DFT results

AM05 gives ZrMo₃Fe₃Sn₆ intermetallic (Cmm2, No. 35) (keeping the ZrMo₃Fe₃Ge₆ lattice) an electronic density of states near the Fermi level (within about 0.4 eV) of 0.695 states/eV per atom, a near-EF spin polarization of -24.08 % and a largest atomic spin magnetic moment of 1.967 μ_B.

DFT-PBE gives GeZrTiO₆ (P3m1, No. 156) a calculated density of 5.641 g/cm3, an avg. NN distance rNN of 2.039 Å, a unit-cell edge length a of 3.530 Å, a cell parameter along the c axis of 8.396 Å and an average Ge-site bond length (8 nearest neighbors) of 2.094 Å.

PBE+D3(BJ) gives lonsdaleite (carbon) a mean atomic volume of 6 Å³/atom. In experiments on C (P63/mmc), the volume is 5.56 Å³/atom (diffraction).

DFT (LDA) gives TaSi₂C₃ (P3m1, No. 156) (remark: doubtful: it includes the strain energy of another functional's geometry) an E_form of 0.5 eV/atom.

PET-MAD-S 1.6+D3(BJ) (machine-learned potential) gives SnMgGe2N4 (Cm) (-2.4% biaxial strain in the (001) plane) an E_strain of 10.47 meV/atom and a mean in-plane stress (negative in compression) of -5.692 GPa.

MACE-MPA-0 (machine-learned potential) predicts that CuGeAs (F4̄3m, No. 216) has a mean atomic volume of 18 Å³/atom.

rev-vdW-DF2 gives Sc₂Ge₂Te₅ (P3̄m1, No. 164) (-1.2% biaxial strain parallel to (0001)) a mean atomic volume of 28 Å³/atom.

SevenNet-l3i5 (machine-learned potential) gives TiSiO4 (Pnc2) (-3% biaxial strain in the (001) plane) an E_strain of 24.86 meV/atom and a mean in-plane stress (negative in compression) of -14.69 GPa.